DFT results

Within r2SCAN+D3(BJ)-ATM, Pt3S2Se4 (#156) (ε_biax = +1% in the (0001) plane) (remark: doubtful: it relaxed to a cell whose proportions differ from the given one's by over 8%) is found to have a V/N of 21 Å3/atom.
Within GGA-PBEsol, lanthanum disilicide (#213) is found to have a V/N of 22 Å3/atom.
Hg2STe (P4/nmm) (at 3 GPa) was studied in PET-MAD-S 1.6 (machine-learned potential), where its V/N equals 24 Å3/atom.
ordered Sn0.25Si0.75 (#156) was studied in PET-OMAD-S (machine-learned potential), where its V/N equals 23 Å3/atom.
Cr4Cu3PbO12 (#148) was studied in PBE+U, where its V/N equals 10 Å3/atom.
2H-WSSe (P63mc) (+1% biaxial strain in the (0001) plane) was studied in GFN1-xTB (tight binding) (remark: doubtful: it relaxed to a cell whose proportions differ from the given one's by over 8%), where its V/N equals 18 Å3/atom.
Within RPBE, tetrataenite (FeNi) is found to have a V/N of 12 Å3/atom. Measurements on FeNi (P4/mmm) find a volume of 11.49 Å³/atom (diffraction).
Within PBEsol+U, Cu2InGaO4 (P-3m1) (+2.4% uniaxial strain along [1-100]) is found to have a V/N of 13 Å3/atom.
AlGa2PAs2 (#5) (ε_biax = +2.25% in the (001) plane) was studied in GFN1-xTB (tight binding), where its V/N equals 23 Å3/atom.
MoTiN2 (#187) (ε_biax = -1% in the (0001) plane) was studied in GGA-PBEsol, where its V/N equals 9 Å3/atom.
Pt3Li (Pm-3m) was studied in PW91, where its V/N equals 15 Å3/atom.
Within PET-MAD-S 1.6 (machine-learned potential), ordered Sc0.8In0.2N (#71) (uniaxially strained by -1.2% along [001]) is found to have a V/N of 11 Å3/atom.